Computed values

With LDA, we obtain for a free-standing 2D crystal of WS2 (P63/mmc, No. 194) (1 ML) a CBM depth below vacuum of 4.0 eV. In the lab, WS2 (R3m) shows an electron affinity of 3.62 eV (film, 1 layer, inverse photoemission with UPS).

With r2SCAN, we obtain for Ca substituting for Y in M-YTaO4 (C2/c) (1 in 4) a cell spin magnetic moment of 0.934 Bohr magnetons and a maximum local spin moment of 0.116 Bohr magnetons.

With PBE, we obtain for FeV3Zr2 (R-3m, No. 166) a DOS near E_F (about ±0.4 eV) of 0.981 states/eV per atom.

With PBE, we obtain for a neutral Nb vacancy in NbSiC2 (R3m, No. 160) (28-atom supercell, referenced to the pure elements) a ΔE_f of 3.3 eV.

With PBEsol, we obtain for the (001) facet of galena (PbS) (14.8 Å thin film) a CBM depth below vacuum of 3.6 eV. In the lab, PbS (Fm-3m) shows an electron affinity of 4.6 eV (300 K).

Calculations on S substituting for N (next to 1 Mo and 2 W) in WMo2AlN4 (P1) (1 in 12) with PET-OMAD-S (machine-learned potential) yield an energy of substitution of -1.2 eV.

Calculations on CoPd (R-3m) with PBE yield a formation energy per atom of 0.1 eV atom⁻¹.

Calculations on a sheet of gray As (R-3m) (1 layer) with HSE06 yield a theoretical energy band gap of 2.2 eV. Measurements on bulk As (amorphous) find a band gap of 1.18 eV (300 K).